Calculated properties

At the r2SCAN level, hexagonal titanium gallium carbide Ti₃GaC₂ [P6₃/mmc] shows a states at the Fermi level of 0.28 per eV per atom.

At the r2SCAN+rVV10 level, triclinic C₁₀H₆N₂O₄ [P-1] shows a volume of 9.8 Å³ per atom. As measured, it has a volume of 10.78 Å³/atom (diffraction).

At the r2SCAN level, Pd2AgGa2 [P4/mbm] shows a reflectance (450 nm) of 51 %, a reflectance (550 nm) of 49 %, a reflectance (633 nm) of 48 % and a reflectance (650 nm) of 47 %.

According to r2SCAN, Sc8As3PS3 [R-3m] has an electrons per atom (filled shells, P 3p) of 4.1, a band centre from the Fermi level (filled shells, P 3p) of -3.53 eV, an electrons per atom (filled shells, S 3p) of 4.8 and a band centre from the Fermi level (filled shells, S 3p) of -5.35 eV.

At the r2SCAN shifted to the HSE06 gap level, tetragonal lanthanum ytterbium copper oxide La₃YbCu₂O₈ [P4mm] shows a calculated onset above band gap of 0.84 eV, an onset of direct absorption at 10 per μm of 3.22 eV, a direct absorption at 589 nm of 0.00 per μm and an efficiency of an ideal solar cell 0.5 μm thick by direct absorption of 4.7 %.

At the r2SCAN+U level, monoclinic cesium copper zirconium fluoride Cs₂Cu₃ZrF₁₂ [P2₁/m] shows an energy above hull of 0.0 meV/atom and a density of 4.55 g/cm³.

According to r2SCAN, rhombohedral intermetallic Sc₄Ga₃ [R-3] has a nearest neighbours (Sc–Ga) of 2.83 Å and a nearest neighbours (Sc–Sc) of 2.95 Å.

According to r2SCAN, hexagonal intermetallic NbCoRu [P6₃/mmc] has a largest spin moment within a sphere of 0.65 μB.